Computed values

Q: What does r²SCAN give for Fe4Ag (space group Fmmm)?
A: The largest atomic moment is 2.96 μB, the magnetisation is 1.98 T, the size of the spin polarisation at Fermi level is 52 % and the lead of parallel spins over the best other order is 10 meV per magnetic atom.

Q: What does r²SCAN give for NiGaAlO4 (space group Imma)?
A: The largest atomic moment is 1.63 μB, the magnetisation is 0.00 T and the lead of parallel spins over the best other order is -11 meV per magnetic atom.

Q: What does r²SCAN+U give for Gd2Ti2O7 pyrochlore?
A: The largest atomic moment is 6.82 μB, the magnetisation is 0.00 T and the lead of parallel spins over the best other order is -3 meV per magnetic atom.
Experiment gives it an ordered moment of 1.9 μB (pyrochlore, for Gd, 0.25 K, less ordered Gd sublattice (1/4 of sites), 4-k model, neutron diffraction).

Q: What does r²SCAN+U+rVV10 give for NbMoO4 (space group Cmmm)?
A: The largest atomic moment is 1.69 μB, the magnetisation is 0.00 T and the lead of parallel spins over the best other order is -70 meV per magnetic atom.

Task: estimate the r²SCAN result for copper chromium tantalum sulfide (Cu2Cr3TaS8) (space group R-3m).
Answer: largest atomic moment 2.73 μB, magnetisation 0.00 T and lead of parallel spins over the best other order -7 meV per magnetic atom

Task: estimate the r²SCAN result for copper titanium telluride (CuTiTe2) (space group P21/m).
Answer: largest atomic moment 0.90 μB, magnetisation 0.13 T, size of the spin polarisation at Fermi level 89 % and lead of parallel spins over the best other order 6 meV per magnetic atom

Task: estimate the r²SCAN result for Nb4VZnSb2 (space group I4/mcm).
Answer: largest atomic moment 1.53 μB, magnetisation 0.00 T, size of the spin polarisation at Fermi level 0.00 % and lead of parallel spins over the best other order -74 meV per magnetic atom

Q: What does r²SCAN+U give for chromium fluoride (CrF3) (space group R-3c)?
A: The largest atomic moment is 2.40 μB, the magnetisation is 0.00 T and the lead of parallel spins over the best other order is -7.2 meV per magnetic atom.
In the lab, it shows an ordered moment of 3 μB (rhombohedral VF3 type, for Cr, neutron diffraction).

Task: estimate the r²SCAN+U result for ZnVO(PO4) (space group C2/c).
Answer: largest atomic moment 1.51 μB, magnetisation 0.00 T and lead of parallel spins over the best other order -1 meV per magnetic atom

Q: What does r²SCAN give for the Ni-Ir compound Ni2Ir (space group Cmcm)?
A: The largest atomic moment is 0.82 μB, the magnetisation is 0.66 T, the size of the spin polarisation at Fermi level is 40 % and the lead of parallel spins over the best other order is 5 meV per magnetic atom.

Q: What does r²SCAN+rVV10 give for the Ca-Mg-Bi compound CaMgBi (space group P4/nmm) (remark: the magnetic order is undecided)?
A: The largest atomic moment is 0.19 μB, the magnetisation is 0.12 T and the size of the spin polarisation at Fermi level is 37 %.

Q: What does PBEsol give for the Y-Cr-Au compound Y15CrAu16 (space group Fm-3m)?
A: The largest atomic moment is 3.89 μB, the magnetisation is 0.00 T, the size of the spin polarisation at Fermi level is 0.00 % and the lead of parallel spins over the best other order is -7 meV per magnetic atom.

Q: What does r²SCAN+U give for clinopyroxene LiGe2VO6?
A: The largest atomic moment is 1.50 μB, the magnetisation is 0.00 T and the lead of parallel spins over the best other order is -9 meV per magnetic atom.
In experiments on LiGe2VO6 (P21/c), the ordered moment is 1.14 μB (for V, roughly, by neutron diffraction).

Q: What does r²SCAN+U+rVV10 give for CrP2O7 (space group P21)?
A: The largest atomic moment is 1.75 μB, the magnetisation is 0.19 T and the lead of parallel spins over the best other order is 5 meV per magnetic atom.

Task: estimate the r²SCAN+U result for erbium molybdenum fluoride (ErMoF6) (space group Fm-3m) (remark: 4f moments left out).
Answer: largest atomic moment 1.76 μB, magnetisation 0.00 T and lead of parallel spins over the best other order -1 meV per magnetic atom

Q: What does r²SCAN give for the Fe-Ni-Ga compound Fe3Ni4Ga (space group I4/mmm)?
A: The largest atomic moment is 3.03 μB, the magnetisation is 1.43 T, the size of the spin polarisation at Fermi level is 40 % and the lead of parallel spins over the best other order is 36 meV per magnetic atom.